At the r2SCAN+rVV10 level, anti-CdCl2-type cesium oxide shows an atomic volume of 31.9 Å3/atom. In the lab, it shows a volume of 33.10 Å³/atom (diffraction).
At the r2SCAN+rVV10 level, the Sr-Au-Al compound SrAu₂Al₂ (space group No. 129) shows an atomic volume of 21.0 Å3/atom.
At the r2SCAN+rVV10 level, Ag₅HgSbO₆ (space group No. 163) shows an atomic volume of 14.3 Å3/atom.
According to DFT-r2SCAN, Ba4Pd3ZnP4 (space group R3) has an atomic volume of 24.2 Å3/atom.
At the DFT-r2SCAN level, full-Heusler Ni₂ZrIn shows an atomic volume of 15.4 Å3/atom.
According to DFT-r2SCAN, PaON (space group No. 216) has an atomic volume of 13.1 Å3/atom.
At the DFT-r2SCAN level, CuGaSi₂As₄ (space group No. 121) shows an atomic volume of 21.1 Å3/atom.
At the DFT-r2SCAN level, the Ta-Cd-Pb-Bi compound TaCdPbBi (space group No. 129) shows an atomic volume of 25.0 Å3/atom.
According to optB86b-vdW, rutile TaO2 (space group P42/mnm) has an atomic volume of 11.8 Å3/atom. Experiment gives TaO2 (I41/a) a volume of 11.31 Å³/atom (diffraction).
At the DFT-HSE06 level, Dion–Jacobson layered perovskite rubidium calcium tantalate shows an atomic volume of 14.4 Å3/atom. As measured, RbCa2Ta3O10 (P4/mmm) has a volume of 13.99 Å³/atom (diffraction).
According to r2SCAN+rVV10, magnesium silver germanide (MgAgGe) (space group No. 129) has an atomic volume of 18.7 Å3/atom.
At the DFT-r2SCAN level, calcium germanide (Ca₂Ge₃) (space group No. 127) shows an atomic volume of 22.9 Å3/atom.
At the r2SCAN+rVV10 level, Rb₃PO₂S₂ (space group No. 62) shows an atomic volume of 24.7 Å3/atom.
At the DFT-PBEsol level, BaCaHg (space group I4mm) shows an atomic volume of 35.8 Å3/atom.
According to r2SCANh, AgMoO₂(AsO₄) (space group No. 29) has an atomic volume of 13.9 Å3/atom.
At the DFT-r2SCAN level, Ta3SnH2 (space group P42/mmc) shows an atomic volume of 13.1 Å3/atom.
According to r2SCAN+rVV10, I-Cu2WS4 (space group I-42m) has an atomic volume of 21.0 Å3/atom.
At the r2SCAN+rVV10 level, HgIn₃Sb₃Te (space group No. 160) shows an atomic volume of 34.8 Å3/atom.
According to r2SCAN+rVV10, barium calcium lanthanum antimonide (Ba₂CaLaSb₂) (space group No. 71) has an atomic volume of 37.9 Å3/atom.
According to DFT-r2SCAN, Lu2ZrH2O4 (space group I4/mmm) has an atomic volume of 11.7 Å3/atom.
According to DFT-r2SCAN, CsTlCO₃ (space group No. 156) has an atomic volume of 21.3 Å3/atom.
At the DFT-HSE06 level, ThHgAsP (space group No. 156) shows an atomic volume of 27.2 Å3/atom.
According to r2SCAN+U, NaMn2O4 (space group P2/m) has an atomic volume of 12.2 Å3/atom.
At the r2SCAN+rVV10 level, ThHO (space group No. 216) shows an atomic volume of 14.3 Å3/atom.
According to DFT-PBEsol, Ca₂BeGe₂O₇ (space group No. 113) has an atomic volume of 12.2 Å3/atom.
According to DFT-r2SCAN, chalcopyrite zinc tin arsenide has an atomic volume of 25.3 Å3/atom. In experiments on ZnSnAs2 (I-42d), the volume is 25.04 Å³/atom (diffraction).
At the DFT-PBEsol level, nickel cadmium bismuth sulfide (Ni₃CdBiS₂) (space group No. 166) shows an atomic volume of 16.2 Å3/atom.
At the optB86b-vdW level, indium aluminum bismuth arsenide (In₂Al₂BiAs₃) (space group No. 156) shows an atomic volume of 27.9 Å3/atom.
At the DFT-r2SCAN level, the Os-Rh-Ir compound Os₆RhIr (space group No. 187) shows an atomic volume of 14.0 Å3/atom.
According to r2SCAN+rVV10, BaSrPb (space group P21/m) has an atomic volume of 41.2 Å3/atom.
According to DFT-r2SCAN, BNH₂ (space group No. 160) has an atomic volume of 6.6 Å3/atom. Experiment gives BNH2 (P43212) a volume of 10.14 Å³/atom (diffraction).
According to DFT-r2SCAN, barium tantalum niobium oxide (BaTaNbO₆) (space group No. 2) has an atomic volume of 13.9 Å3/atom.